Calculated properties

As measured, CrVO4 (Cmcm) has an ordered moment of 2.1 μB (powder, for Cr, 4.2 K, low-resolution neutron diffraction).
Task: estimate the PBE+U result for orthorhombic chromium(III) vanadate [Cmcm].
Answer: largest spin moment on one atom 2.930 μB

Task: estimate the r2SCAN meta-GGA result for Na3Cr2Co2O8 [Pmmn].
Answer: largest spin moment on one atom 2.700 μB

Q: What does r2SCAN meta-GGA give for SrFe2F7 [C2]?
A: The largest spin moment on one atom is 4.170 μB.

Q: What does WC give for VWO5 [Pmn2_1] (biaxially strained by +2.4% in the (001) plane)?
A: The largest spin moment on one atom is 0.560 μB.